Within r2SCAN, HfV4Mo5 (P4/mmm) is found to have a ΔE$_f$ of -0.07 eV atom⁻¹.

Co$_2$Te$_5$ (C2/c) was studied in r2SCAN, where its ΔE$_f$ equals -0.09 eV atom⁻¹.

Na$_2$CuBe$_2$O$_4$ (C2/m) was studied in r2SCAN, where its ΔE$_f$ equals -1.98 eV atom⁻¹.

Within r2SCAN+rVV10, C14H10BrF3O4 (P-1) is found to have a ΔE$_f$ of -0.47 eV atom⁻¹.

Within r2SCAN, TlHoF6 (R-3) is found to have a ΔE$_f$ of -3.19 eV atom⁻¹.

Within r2SCAN+U+rVV10, SrMnInBr$_5$ (C2/c) is found to have a ΔE$_f$ of -1.48 eV atom⁻¹.

Ca$_2$Sc$_2$Sb$_2$P (I4/mmm) was studied in r2SCAN+rVV10, where its ΔE$_f$ equals -1.22 eV atom⁻¹.

Within r2SCAN+rVV10, Rb$_2$LiU$_2$S$_6$ (C2/m) is found to have a ΔE$_f$ of -1.67 eV atom⁻¹.

Within r2SCAN, HfZr$_3$Sb$_2$ (P$\bar{4}$m2) is found to have a ΔE$_f$ of -0.68 eV atom⁻¹.

Within r2SCAN, RaMn2P2 (I4/mmm) is found to have a ΔE$_f$ of -1.00 eV atom⁻¹.

LaCdPO (R$\bar{3}$m) was studied in r2SCAN, where its ΔE$_f$ equals -1.99 eV atom⁻¹.

Li4Tl3Pb (I4/mmm) was studied in r2SCAN, where its ΔE$_f$ equals -0.27 eV atom⁻¹.

Within r2SCAN, CaIrO3-type sodium zinc fluoride is found to have a ΔE$_f$ of -2.76 eV atom⁻¹. When NaZnF3 (Pnma) is measured, the formation enthalpy is -1341 kJ/mol (powder, 298 K, quantitative DTA of the reaction NaF + ZnF2).

Sc$_5$Pd$_4$Au (P4/mmm) was studied in r2SCAN, where its ΔE$_f$ equals -0.90 eV atom⁻¹.

Within r2SCAN, Y$_2$Ni$_4$Ge$_3$Sb (P$\bar{4}$m2) is found to have a ΔE$_f$ of -0.65 eV atom⁻¹.

AgNiS$_2$ (R$\bar{3}$m) was studied in r2SCAN, where its ΔE$_f$ equals -0.30 eV atom⁻¹.

Within r2SCAN+rVV10, C14H15N3O (P21) is found to have a ΔE$_f$ of -0.11 eV atom⁻¹.

Within r2SCAN, CaCuF$_4$ (Cmc2$_1$) is found to have a ΔE$_f$ of -2.97 eV atom⁻¹.

RbAgAl$_2$I$_8$ (P$\bar{3}$) was studied in r2SCAN+rVV10, where its ΔE$_f$ equals -0.86 eV atom⁻¹.

Within r2SCAN, NbIr$_3$In$_2$ (P4/mmm) is found to have a ΔE$_f$ of -0.32 eV atom⁻¹.

Within r2SCAN, Co$_4$Be$_3$B (P4/mmm) is found to have a ΔE$_f$ of -0.19 eV atom⁻¹.

SrAg4Zn (P-6m2) was studied in r2SCAN, where its ΔE$_f$ equals -0.18 eV atom⁻¹.

Gd6FeCl10 (P-1) was studied in r2SCAN+rVV10, where its ΔE$_f$ equals -2.14 eV atom⁻¹.

Within r2SCAN, Nd$_3$Co$_{11}$B$_4$ (P6/mmm) is found to have a ΔE$_f$ of -0.19 eV atom⁻¹.

Within r2SCAN, SrPdZn$_3$ (Cmcm) is found to have a ΔE$_f$ of -0.40 eV atom⁻¹.

Within r2SCAN, TaZn$_{12}$ (I4/mmm) is found to have a ΔE$_f$ of 0.03 eV atom⁻¹.

AgPb$_2$TeO$_6$ (R3) was studied in r2SCAN, where its ΔE$_f$ equals -0.96 eV atom⁻¹.

SrLaCuSe$_2$S (Cmcm) was studied in r2SCAN+rVV10, where its ΔE$_f$ equals -1.87 eV atom⁻¹.

Within r2SCAN, La$_3$Ag$_3$In (C2/m) is found to have a ΔE$_f$ of -0.32 eV atom⁻¹.

Within r2SCAN+rVV10, FrP$_7$ (Pbcm) is found to have a ΔE$_f$ of -0.24 eV atom⁻¹.

MgHfRhPt (F$\bar{4}$3m) was studied in r2SCAN, where its ΔE$_f$ equals -0.96 eV atom⁻¹.

SrAl$_3$AmO$_7$ (Cmm2) was studied in r2SCAN, where its ΔE$_f$ equals -3.31 eV atom⁻¹.